First-principles data

MACE-MPA-0+D3(BJ) (machine-learned potential) predicts that orthorhombic SrPbZr2O6 (Pmm2) has a B0 of 138 GPa.

PBEsol predicts that monoclinic SnZr2O6 (C2) has a B0 of 4 GPa.

PET-MAD-S 1.6 (machine-learned potential) predicts that ZrTiSi2 (Cmmm) has a B0 of 113 GPa.

GFN1-xTB (tight binding) predicts that cubic Si7Ge (P-43m) has a B0 of 82 GPa.

r2SCAN predicts that Sr2ZrPbO6 (Fm-3m) has a B0 of 150 GPa.

SevenNet-0 (machine-learned potential) gives antiperovskite Co3AlC (same cell size and shape as Co3ZnC) a B0 of 211 GPa.

PET-MAD-S 1.6 (machine-learned potential) gives orthorhombic GaBNSb (Pmn21) a B0 of 111 GPa.

PBE gives CdMgSSe (P3m1) a B0 of 49 GPa.

MACE-MPA-0 (machine-learned potential) gives trigonal Cd2HgS2Se (P3m1) a B0 of 46 GPa.

PET-OMat-S (machine-learned potential) predicts that monoclinic SnGe3Si2N8 (Pm) has a B0 of 139 GPa.

PET-OMat-S (machine-learned potential) gives monoclinic CoPdGeSi (Pm) a B0 of 153 GPa.

MEAM (force field) predicts that tetragonal Fe3Co2Ni (P4/mmm) has a B0 of 201 GPa.

MACE-MPA-0 (machine-learned potential) predicts that cubic Fe7Pt (Im-3m) has a B0 of 208 GPa.

MACE-MPA-0 (machine-learned potential) gives hexagonal Sc2InGaS6 (P-6m2) a B0 of 77 GPa.

PBE gives wurtzite AlAs a B0 of 67 GPa. Experiment gives AlAs (zincblende, F-43m) a bulk modulus of 77 GPa.

PET-MAD-S 1.6+D3(BJ) (machine-learned potential) gives trigonal Zn2NCl (P3m1) a B0 of 59 GPa.

PBE predicts that cubic PbZrO3 (Pm-3m) has a B0 of 157 GPa. In experiments on PbZrO3 (orthorhombic perovskite, Pbam), the bulk modulus is 154 GPa.

MACE-MPA-0 (machine-learned potential) predicts that monoclinic TiSnPt2S8 (C2/m) has a B0 of 42 GPa.

PET-OMat-S (machine-learned potential) gives hexagonal TaP (P-6m2) a B0 of 197 GPa. Experiment gives TaP (I41md) a bulk modulus of 225 GPa (synchrotron XRD in a diamond anvil cell).

MACE-MPA-0 (machine-learned potential) gives orthorhombic Ir2NiSi6 (Immm) a B0 of 175 GPa.

PET-OMat-S (machine-learned potential) predicts that tetragonal CuO (P42/mmc) has a B0 of 150 GPa.

PBEsol gives tetragonal CsGaF4 (I-4m2) a B0 of 16 GPa.

EAM (force field) predicts that PdCo3 (Pm-3m) has a B0 of 174 GPa.

PBE predicts that BC8 Si has a B0 of 84 GPa. Measurements on it find a bulk modulus of 117 GPa (Si-III (bc8), pressure derivative fixed at 5, compression).